TaPtSe4 (space group No. 10) by rev-vdW-DF2 → formation energy -0.47 eV/atom
BAs (space group No. 225) by PBE → formation energy 0.88 eV/atom
TbFe4C4 (space group P42/nmc) by PBE → formation energy 0.13 eV/atom
KRbInLiCl6 (space group F-43m) by PBEsol → formation energy -1.66 eV/atom
In3AsSb2 (space group Cm), P1 order with 50% unlike pairs by LDA (remark: doubtful: it includes the strain energy of another functional's geometry) → formation energy -0.08 eV/atom
Eu2Co3Ga10 (space group No. 127) by PBE+U → formation energy -0.28 eV/atom
MgZnO2 (space group No. 8), Cm order with 44% unlike pairs by LDA (remark: doubtful: it includes the strain energy of another functional's geometry) → formation energy -2.28 eV/atom
Pb4TeSeS2 (space group Fmm2) by PBE (remark: doubtful: it includes the strain energy of another functional's geometry) → formation energy -0.32 eV/atom
MnFeNi6 (space group No. 123) by PBEsol → formation energy -0.10 eV/atom
LiNbO3 (space group No. 12) by LDA → formation energy -2.89 eV/atom [observed: LiNbO3 (rhombohedral, R3c): formation enthalpy = -1342 kJ/mol (powder, 298 K, oxide melt solution calorimetry with thermochemical cycle)]
HgZnS2 (space group No. 187) by LDA → formation energy -0.42 eV/atom
Ru3O8 (space group No. 65) by MACE-MPA-0 (machine-learned potential) → formation energy -0.90 eV/atom
Bi2TeSe (space group No. 156) by LDA → formation energy -0.23 eV/atom
LaNbC2 (space group R-3m) by PBEsol → formation energy -0.18 eV/atom
Mo2Pt4NiSi5 (space group Pm) by r²SCAN → formation energy -0.48 eV/atom
ScSbO4 (space group No. 82) by PBE (remark: doubtful: it includes the strain energy of another functional's geometry) → formation energy -2.07 eV/atom
RuRhAl2 (space group No. 6) by PET-MAD-S 1.6 (machine-learned potential) → formation energy -0.99 eV/atom
Si2CGe (space group No. 156) by PBE+D3 (remark: doubtful: it includes the strain energy of another functional's geometry) → formation energy 0.36 eV/atom
SnZnHgTe3 (space group No. 44) by PBEsol → formation energy -0.12 eV/atom
Au2InAs (space group No. 31) by TPSS (remark: doubtful: it includes the strain energy of another functional's geometry) → formation energy 0.04 eV/atom
TiTaSi4 (space group No. 11), P21/m order with 67% unlike pairs by PBE (remark: doubtful: it includes the strain energy of another functional's geometry) → formation energy -0.40 eV/atom
Hg5S2SeTe2 (space group I4mm) by MACE-MPA-0 (machine-learned potential) → formation energy 0.01 eV/atom
La2NiSiS6 (space group No. 123) by r²SCAN → formation energy -1.32 eV/atom
Tl2TeO3 (space group No. 12) by SevenNet-l3i5 (machine-learned potential) → formation energy -0.89 eV/atom